HgZn4Te5 (space group R3m) was studied in PBE0, where its theoretical E_gap equals 1.92 eV.
Within DFT (r2SCAN), FeCSi (space group C2/m) (spins ferromagnetic) is found to have a theoretical E_gap of 0.00 eV.
Within N12-SX, V2N (space group P42/mnm, no. 136) is found to have a theoretical E_gap of 0.00 eV.
CaRu4Sb12 (space group Im-3, no. 204) was studied in WC, where its theoretical E_gap equals 0.00 eV.
Within DFT (r2SCAN), CsRbPb2Br6 (space group P4/mmm) (+3.6% shear strain between [110] and [001]) is found to have a theoretical E_gap of 1.98 eV.
Ca3CrN3 (space group Cmcm, no. 63) (on the lattice of Ca3TiN3) was studied in SCAN+rVV10, where its theoretical E_gap equals 0.00 eV.
PbNi2Cl6 (space group P-31m, no. 162) was studied in DD-RSH-CAM, where its theoretical E_gap equals 5.21 eV.
CuGeSiP3 (space group Cm, no. 8) (Cm order with 57% unlike pairs) was studied in hybrid DFT (HSE06), where its theoretical E_gap equals 0.00 eV.
wolframite-type NiMoO4 (spins parallel) was studied in hybrid DFT (HSE06), where its theoretical E_gap equals 2.50 eV. As measured, NiMoO4 (P2/c) has a band gap of 1.7 eV (polycrystal, 295 K, optical reflectance edge).
Within DD-RSH-CAM, Na2PbI4 (space group Imma, no. 74) is found to have a theoretical E_gap of 2.16 eV.
Within HISS, Zr3Pd2PtIn3 (space group P-62m, no. 189) is found to have a theoretical E_gap of 0.00 eV.
Within vdW-DF, SnPb4S2Te3 (space group I4mm) is found to have a theoretical E_gap of 0.25 eV.